{"compound": "CuCdAlS3", "space_group": "Cm", "method": "DFT-HSE06", "atomic volume [Å³/atom]": 20.8}
{"compound": "Ag2GeTe2Se", "space_group": "Cmc2_1", "system": "temperature: 300", "method": "Boltzmann equation in r2SCAN+rVV10", "mean relative spectral width of the phonon modes at 300 K from Boltzmann transport theory at the r²SCAN level [%]": 9.42}
{"compound": "Cs2MgGeTe4", "space_group": "I-42m", "method": "r2SCAN+rVV10", "r2SCAN Boltzmann-transport lattice thermal conductivity κl along the best-conducting direction at 300 K [W m⁻¹ K⁻¹]": 1.69}
{"compound": "Ag2SiO3", "space_group": "P2_1/c", "method": "Boltzmann equation in r2SCAN", "proportion of the phonon thermal conductivity due to interband tunnelling at 300 K in r2SCAN [%]": 48, "κL anisotropy (max/min) at 300 K from the r²SCAN phonon BTE": 1.71, "lattice thermal conductivity along the least conductive direction at 300 K (BTE, r2SCAN) [W m⁻¹ K⁻¹]": 0.74, "mean relative phonon linewidth at 300 K (r2SCAN) [%]": 5.2, "isotropic average of the lattice thermal conductivity tensor at 300 K (Boltzmann transport, r2SCAN meta-GGA) [W m⁻¹ K⁻¹]": 1.02}
{"compound": "NaPrSeS", "space_group": "P4/mmm", "method": "r2SCAN+rVV10", "remark": "4f moments left out", "total magnetic moment per atom [μB/atom]": 0.00}
{"compound": "HfTaC2", "space_group": "R-3m", "method": "DFT-r2SCAN", "calculated density [g/cm³]": 13.58, "energy relative to competing phases [meV atom⁻¹]": -15, "crystal binding energy relative to isolated atoms [eV/atom]": 8.32, "N(EF) [per eV per atom]": 0.27, "experiment": "Ta0.5Hf0.5C (alloy, rock salt, Fm-3m): density 13.6 g/cm³ (X-ray diffraction)"}
{"compound": "(101) Mg6Be24Se25S5 surface", "space_group": "P-4m2", "method": "r2SCAN+rVV10", "E_surf [J/m^2]": 0.75}
{"compound": "alpha-Mg3Bi2", "method": "r2SCAN+rVV10", "bulk modulus K [GPa]": 42, "experiment": "bulk modulus 38.4 GPa (resonant ultrasound spectroscopy)"}